{"formula": "CoCrP2", "sg": "Pmc21, No. 26", "case": "(110)-oriented surface, 8.2 Å thick", "xc": "v2-sregTM", "WF [eV]": 5.23}
{"formula": "Ga3P2As", "sg": "P3m1, No. 156", "case": "Ga-site Sn (Sn_Ga) (site 2 of 6), sublattice concentration 1/24", "xc": "r2SCAN", "cell length a [angstrom]": 3.917, "c-axis lattice parameter [angstrom]": 19.28, "average distance from the dopant site to its 4 nearest neighbors [angstrom]": 2.562, "relative change in mean atomic volume [%]": 1.346}
{"formula": "V6W5Mo", "sg": "Immm", "case": "(001) surface, 12.9 Å film", "xc": "BEEF-vdW", "remark": "doubtful: it includes the strain energy of another functional's geometry", "E_surf [J m-2]": 3.03}
{"formula": "CsAuS", "sg": "Cmcm", "case": "Sb substituting for S, 1 in 8", "xc": "PBEsol", "net magnetic moment of the simulation cell (spin only) [μB]": 1, "highest spin magnetic moment among all atomic sites [μB]": 0.256}
{"formula": "UPtSn", "sg": "P-62m, No. 189", "xc": "mBEEF", "net magnetic moment μ [μB/atom]": 0.97}
{"formula": "magnesium nitride (Mg3N2)", "sg": "R-3c, No. 167", "case": "(11-20)-oriented surface, 5.4 Å thick", "xc": "r2SCAN", "electron affinity (EA) [eV]": 2.37}
{"formula": "BaZn2O3", "sg": "Immm, No. 71", "case": "Zn-site In (In_Zn), 25% In-doped", "xc": "HSE06", "calculated widest band gap in the vicinity of the Fermi level [eV]": 2.064, "calculated energy separation between the highest filled and lowest empty states [eV]": 0.000}
{"formula": "15R-silicon carbide", "sg": "R3m, No. 160", "case": "Si-site vanadium (site 5 of 5), sublattice concentration 1/35", "xc": "BEEF-vdW", "remark": "doubtful: it includes the strain energy of another functional's geometry", "substitutional energy [eV]": 2.36}
{"formula": "RbK2I3", "sg": "Immm, No. 71", "case": "(100)-oriented surface, 10.0 Å thick", "xc": "PBEsol", "calculated band-gap energy [eV]": 3.52}
{"formula": "MoFe4", "sg": "I4/m, No. 87", "case": "(100)-oriented surface, 9.6 Å thick", "xc": "r2SCAN", "remark": "doubtful", "average nearest-neighbor distance [angstrom]": 2.472, "distance between the top and bottom atomic planes of the slab [angstrom]": 8.729, "shortest nearest-neighbor distance [angstrom]": 2.396}
{"formula": "SnGe8Si3", "sg": "P1", "case": "Al substituting for Ge (site 6 of 8), 1 in 16", "xc": "WC", "calculated energy separation between the highest filled and lowest empty states [eV]": 0.000}
{"formula": "In7As3Sb4", "sg": "C2/m, No. 12", "xc": "mBEEF", "density of states within about 0.4 eV of the Fermi energy [states/eV per atom]": 0.506}
{"formula": "Ba4Al4P4ON", "sg": "Cmmm", "xc": "SevenNet-0 (machine-learned potential)", "highest phonon frequency at q = 0 for the cell used in the calculation [cm^-1]": 373.2, "mixing energy relative to Ba2Al2P2O and Ba2Al2P2N in the I4/mmm structure [meV atom⁻¹]": -8.151}
{"formula": "ordered Sc0.5Al0.5N", "sg": "P3m1, No. 156", "case": "Al-site In (In_Al) (site 1 of 2), sublattice concentration 1/8", "xc": "r2SCAN", "cell length a [angstrom]": 3.336, "c-axis lattice parameter [angstrom]": 10.54, "average distance from the dopant site to its 4 nearest neighbors [angstrom]": 2.150, "relative change in mean atomic volume [%]": 2.510}
{"formula": "Li2AlPt3Pd6", "sg": "C2/m, No. 12", "xc": "r²SCAN+SOC", "volume [Å3/atom]": 14.4}
{"formula": "johachidolite (CaAlB3O7)", "case": "Al-site Cd (Cd_Al), sublattice concentration 1/4", "xc": "HSE06", "cell length a [angstrom]": 7.967, "unit-cell parameter b [angstrom]": 11.76, "c-axis lattice parameter [angstrom]": 4.462, "average distance from the dopant site to its 6 nearest neighbors [angstrom]": 2.137, "relative change in mean atomic volume [%]": 2.942}
{"formula": "Ti3Fe4Ga", "sg": "P4/mmm", "case": "(110) surface, 6.2 Å film", "xc": "PBEsol", "average nearest-neighbor distance [angstrom]": 2.454, "distance between the top and bottom atomic planes of the slab [angstrom]": 4.726, "shortest nearest-neighbor distance [angstrom]": 2.373}
{"formula": "TiIn7As5Sb3", "sg": "Cm, No. 8", "case": "dopants on mutually distant sites", "xc": "HISS", "remark": "doubtful: it includes the strain energy of another functional's geometry", "pair interaction energy E_int (negative values indicate attraction) [eV]": -0.201}
{"formula": "RbCdInI5Br", "sg": "P1, No. 1", "xc": "r2SCAN", "volume [Å3/atom]": 44.1}
{"formula": "Ti3WZn2", "sg": "P4/mmm, No. 123", "case": "Zn-site Ga (Ga_Zn), sublattice concentration 1/8", "xc": "SG4", "remark": "doubtful: it includes the strain energy of another functional's geometry", "substitutional energy [eV]": -0.85}
{"formula": "CdZn2STe2", "sg": "I-4m2, No. 119", "xc": "Stillinger-Weber (force field)", "wavenumber of the lowest-lying optical phonon at the Brillouin zone centre (negative if imaginary) [cm^-1]": 71.01}
{"formula": "Nb3Ir", "sg": "Pm-3n", "xc": "optB88-vdW", "density of states within about 0.4 eV of the Fermi energy [states/eV per atom]": 0.779}
{"formula": "VSn3SSe7", "sg": "Cm, No. 8", "case": "2D form, 1L", "xc": "rVV10", "density of states within about 0.2 eV of the Fermi energy [states/eV per atom]": 0.260, "spin polarisation in the vicinity of the Fermi level [%]": 39.37, "highest spin magnetic moment among all atomic sites [μB]": 0.785}
{"formula": "Cd5B3O9Cl", "sg": "Cm", "case": "neutral B vacancy (site 2 of 2), 36-atom cell, from the pure elements", "xc": "HSE06", "defect formation enthalpy ΔH_f [eV]": 8.63}
{"formula": "Li2Ga2SeS3", "sg": "C2, No. 5", "xc": "WC", "calculated band-gap energy [eV]": 2.71}
{"formula": "MgZnSSe", "sg": "P63mc, No. 186", "case": "neutral Mg-on-Zn antisite defect (Mg_Zn), 32-atom host supercell", "xc": "HSE06", "calculated widest band gap in the vicinity of the Fermi level [eV]": 3.213, "calculated energy separation between the highest filled and lowest empty states [eV]": 3.213}
{"formula": "Rb2TeBr4I2", "sg": "I4/m, No. 87", "xc": "r2SCAN", "hole effective mass m_h* harmonically averaged over directions [m_e]": 1.175, "Voigt–Reuss–Hill shear modulus [GPa]": 4.75, "Young's modulus E in the Hill approximation [GPa]": 12.43, "elastic modulus C11 [GPa]": 17.91, "elastic modulus C12 [GPa]": 4.44, "elastic modulus C13 [GPa]": 8.47}
{"formula": "Ag2CdGeS4", "sg": "Pmn21, No. 31", "case": "Ge-site Be (Be_Ge), sublattice concentration 1/4", "xc": "PBEsol", "remark": "doubtful", "net magnetic moment of the simulation cell (spin only) [μB]": 0.000}
{"formula": "RbLiCd3O4", "sg": "Cm, No. 8", "xc": "PBEsol", "remark": "without LO-TO splitting", "top zone-centre optical mode [cm^-1]": 502}
{"formula": "Pt5Al", "sg": "C2/m, No. 12", "case": "(110)-oriented surface, 10.9 Å thick", "xc": "HSE06", "density of states within about 0.2 eV of the Fermi energy [states/eV per atom]": 0.581}
{"formula": "SRO (SrRuO3)", "sg": "P63/mmc, No. 194", "experiment": "SrRuO3 (Pnma): ordered moment 1.4 μB (for Ru, neutron powder diffraction)", "xc": "PBEsol", "density of states within about 0.4 eV of the Fermi energy [states/eV per atom]": 0.532, "spin polarisation in the vicinity of the Fermi level [%]": 2.12, "highest spin magnetic moment among all atomic sites [μB]": 0.323}
{"formula": "HgSbTeI", "sg": "Cm", "case": "(010) surface, 6.4 Å film", "xc": "rVV10", "electron affinity (EA) [eV]": 4.14}